DFT results

| Compound | Space group | System | expt. | Functional | Remark | Result |
|---|---|---|---|---|---|---|
| MgPb3SnS5 | R3m | -1.2% uniaxial strain along [0001] | - | r2SCAN | - | volume 24.3 Å³/atom |
| ScInAl2N4 | P2/m | at 2 GPa | - | r2SCAN | - | lowest optical phonon at the zone centre (negative if imaginary) 159.6 cm⁻¹; mean lattice thermal conductivity at 300 K 15.97 W/(m K); mean lattice thermal conductivity at 300 K with a single isotope of each element 15.98 W/(m K) |
| MgCdZnS3 | P1 | - | - | GW (G₀W₀@PBE) | - | theoretical band gap 3.29 eV |
| Hf4ZnSnN2 | P-6m2 | - | - | SevenNet-l3i5 (machine-learned potential) | - | bulk modulus 149 GPa |
| LuTaN2 | P63/mmc | - | - | TM | - | volume 11.5 Å³/atom |
| Rh2Ni4In2BC | I4/mmm | - | - | r2SCAN | without LO-TO splitting | highest zone-center phonon 747 cm-1 |
| WRh4 | I4/mmm | - | - | r2SCAN | - | density of states within about 0.2 eV of the Fermi level 1.041 states/eV per atom |
| NiPdAg2O4 | P2/m | - | - | PBEsol | - | volume 12.4 Å³/atom |
| Y4CuZn | P4/mmm | - | - | r2SCAN | - | lowest optical phonon at the zone centre (negative if imaginary) 55.26 cm⁻¹ |
| IrRh2Te3S6 | C2/m | - | - | PET-OMAD-S (machine-learned potential) | - | formation energy -0.32 eV/atom |
| HfTiCu | I4mm | - | - | TM | doubtful: it includes the strain energy of another functional's geometry | formation energy -0.10 eV/atom |
| η-AuSn4 | Ccce | - | AuSn4 (Aea2): volume = 24.84 Å³/atom (diffraction) | r²SCAN+D3(BJ)+SOC | - | volume 24.9 Å³/atom |
| TiNb2AlC3 | R3m | - | - | r²SCAN+SOC | doubtful: it includes the strain energy of another functional's geometry | formation energy -0.44 eV/atom |
| A15 Ta3Au | - | +1% biaxial strain in the (001) plane | - | r2SCAN | - | density 17.12 g/cm³; mean distance to the nearest neighbour 2.686 Å; shortest distance from Au to its first shell of neighbours 2.907 Å; longest distance from Au to its first shell of neighbours 2.940 Å; strain normal to the (001) plane -0.561 % |
| TaV | Pm-3m | 1 + 1 superlattice | - | HSE06 | - | density of states within about 0.4 eV of the Fermi level 1.282 states/eV per atom |
| MgSiO3 | C2/m | +2.4% biaxial strain in the (001) plane | unstrained MgSiO3 (R-3): highest zone-centre phonon = 802 cm⁻¹ (powder, 293 K, Raman spectroscopy) | PBEsol | without LO-TO splitting | highest zone-center phonon 1012 cm-1 |
| Au2SiSe3 | Cmc21 | - | - | BLYP | doubtful: it includes the strain energy of another functional's geometry | formation energy -0.23 eV/atom |
| Cu2CdTiS4 | I-42m | - | - | HSE06 | - | volume 20.4 Å³/atom |
| MgZn3O4 | P-4m2 | - | - | SevenNet-l3i5 (machine-learned potential) | - | volume 12.3 Å³/atom |
| WSnO4 | Pnna | +1% biaxial strain in the (001) plane | unstrained WSnO4 (Pnna): volume = 13.65 Å³/atom (diffraction) | r2SCAN | - | volume 13.9 Å³/atom |
| LaSc2In3 | P4/mmm | - | - | r2SCAN | - | lattice constant a 3.654 Å; lattice constant c 11.24 Å; density 6.341 g/cm³; mean distance to the nearest neighbour 3.142 Å |
| MgHg2Te3 | P3m1 | - | - | HSE06 | - | volume 34.8 Å³/atom |
| MgZn5GeO8 | Immm | - | - | r²SCAN+D3(BJ)-ATM | - | volume 10.1 Å³/atom |
| MgPtP | P-6m2 | - | - | PBEsol | without LO-TO splitting | highest zone-center phonon 361 cm-1 |
| TlGaAlP3 | P3m1 | on the lattice of InGaAlP3 | - | SCAN+rVV10 | - | theoretical smallest direct gap 0.923 eV |
| YPdGe2 | R-3m | - | - | r2SCAN | - | resistivity at 300 K 22.9 μΩ cm |
| TiAl5 | C2/m | on the lattice of NiAl5 | - | PBEsol | - | density of states within about 0.2 eV of the Fermi level 0.705 states/eV per atom |
| InAgSe2 | P2/m | - | InAgSe2 (I-42d): formation enthalpy = -241.8 kJ/mol | PET-OMat-S (machine-learned potential) | - | formation energy -0.34 eV/atom |
| TaGaP | P4/nmm | - | - | r²SCAN+SOC | - | volume 15.8 Å³/atom |
| hcp Al | P63/mmc | +1.6% uniaxial strain along [0001] | - | MS2 | - | density of states within about 0.2 eV of the Fermi level 0.407 states/eV per atom; mean Fermi velocity 15.37 10⁵ m/s; uniaxial stress, positive in tension 0.830 GPa |
| Mg2CuGaS4 | I-42m | - | - | r2SCAN | - | lattice constant a 5.490 Å; lattice constant c 10.91 Å; density 3.132 g/cm³; mean distance to the nearest neighbour 2.334 Å |
| LuCoSi | P4/nmm | - | - | SevenNet-0 (machine-learned potential) | - | shear modulus (Hill average) 40.36 GPa; Young's modulus (Hill average) 105.3 GPa; elastic constant C11 157.8 GPa; elastic constant C12 66.75 GPa; elastic constant C13 64.45 GPa; elastic constant C33 113.1 GPa |